In experiments on ZnS (P63mc), the volume is 19.81 Å³/atom (diffraction). With DFT-LDA, we obtain for wurtzite ZnS (P63mc) a volume of 18.5 Å³/atom.